Computed values

Hg3S2Te (C2) by LDA -> computed widest gap near the Fermi level 0.592 eV, computed gap between filled and empty levels 0.592 eV
CoNiCu2 (Cm, No. 8), Al-for-Co substitution (AlCo) (next to 2 Co, 5 Cu and 5 Ni), substituted fraction x = 1/6 by PBE -> lattice constant a 8.427 Å, lattice constant b 2.516 Å, lattice constant c 8.800 Å, mean distance from the doped site to its 12 nearest neighbours 2.550 Å, change in volume per atom 0.836 %
TiSnS3Te (P3m1, No. 156), As-for-Te substitution (AsTe), substituted fraction x = 1/4 by r²SCAN -> density of states within about 0.4 eV of the Fermi level 0.152 states/eV per atom
Ru7Au (Pmm2, No. 25), two widely spaced dopants by PBEsol -> density of states within about 0.4 eV of the Fermi level 1.021 states/eV per atom, interaction energy of the pair (negative for attraction) 0.246 eV
Nb3VN4 (P-6m2), (11-20) surface, 5.8 Å film by PBE -> surface energy 2.72 J/m2
PdWO4 (Cmmm, No. 65) by rev-vdW-DF2 (remark: doubtful) -> density of states within about 0.2 eV of the Fermi level 0.313 states/eV per atom
HfSn2S4Se2 (P3m1, No. 156) by PBE+D3(BJ) -> lattice constant a 3.695 Å, lattice constant c 17.67 Å
TaMoS2Te2 (P-6m2, No. 187), neutral native Mo interstitial (Mo_i), 24-atom host supercell by LDA -> density of states within about 0.4 eV of the Fermi level 0.577 states/eV per atom
Zr2BC(10-10) slab (R-3m, No. 166), 5.8 Å thick by AM05 -> density of states within about 0.2 eV of the Fermi level 0.672 states/eV per atom
ZnZrO3 (R3c, No. 161), neutral Zr vacancy defect (VZr), relative to the pure elements, supercell of 40 atoms by PET-OMat-S+D3(BJ) (machine-learned potential) -> formation energy 15.75 eV
YSc3InN5 (Imm2, No. 44) by PET-OMAD-S (machine-learned potential) -> bulk modulus 185 GPa
La3InN (P4/mmm, No. 123), Bi-for-In substitution (BiIn), -1.2% equibiaxial strain parallel to (001), Bi doping level 25% by PBEsol -> density of states within about 0.4 eV of the Fermi level 0.561 states/eV per atom
HfTi2Co3Ge2Si (Pm, No. 6) by MACE-MPA-0 (machine-learned potential) -> volume 14.0 Å³/atom
MgAl2O4 spinel by r²SCAN+D3(BJ)-ATM -> volume 9.4 Å³/atom [experiment: volume 9.45 Å³/atom (diffraction)]
Be3La2As2P2 (Amm2, No. 38) by PBE -> computed band gap 0.00 eV
Ga6P3Sb2As (P1), Cd substituting for Ga (site 1 of 3), 1 in 18 by PBE -> computed gap between filled and empty levels 0.000 eV, computed widest gap near the Fermi level 0.393 eV
MgZnSe2 (P3m1, No. 156) by PBE -> computed widest gap near the Fermi level 1.552 eV, computed gap between filled and empty levels 1.552 eV
Sb2Se2Te (R-3m, No. 166), two-dimensional (2D) nanosheet, thickness of 3 layers by PBE+D3(BJ) -> cleavage energy 0.43 J/m2
Fe2CoNiB2(110) slab (Fmm2, No. 42), 7.0 Å thick by LDA -> surface energy 3.17 J/m2
TiSnSe4 (P2/m, No. 10) by PBE+D3(BJ) -> mean spacing of the layers 5.824 Å
KNaTe(001) slab (Pnma, No. 62), 18.8 Å thick by MS2 (remark: doubtful: it includes the strain energy of another functional's geometry) -> surface energy 0.30 J/m2
Fe2OSe (Cmmm), Br substituting for O, 1 in 8 by PBEsol -> substitution energy 3.62 eV
Li2SbNbO6 (Amm2, No. 38) by PBEsol -> formation energy -1.94 eV/atom
HfRh3 (Pm-3m), neutral H interstitial, 32-atom cell by LDA -> density of states within about 0.4 eV of the Fermi level 0.861 states/eV per atom
NbPS (Immm), (001) surface, 17.9 Å film by LDA (VWN) -> density of states within about 0.2 eV of the Fermi level 0.432 states/eV per atom
ScInSiGeO7 (P1, No. 1), neutral native Ge interstitial (Ge_i), relative to the pure elements, supercell of 33 atoms by PET-OMat-S (machine-learned potential) -> formation energy 3.66 eV
Ti2SiGe (P21/m), (010) surface, 5.4 Å film by PBEsol -> work function 4.13 eV
SnGe (F-43m) by r²SCAN -> volume 28.8 Å³/atom
IrPd3 (P2_1/m, No. 11) by MACE-MPA-0 (machine-learned potential) -> bulk modulus 198 GPa
YInN2 (I4_1/amd, No. 141) by HSE06 -> computed smallest direct gap 2.553 eV
Sb6SeTe8 (Cm) by r²SCAN+D4 (remark: doubtful: it includes the strain energy of another functional's geometry) -> formation energy -0.14 eV/atom
ZrTiPt2Sn2 (R3m) by PBEsol -> computed widest gap near the Fermi level 0.938 eV, computed gap between filled and empty levels 0.938 eV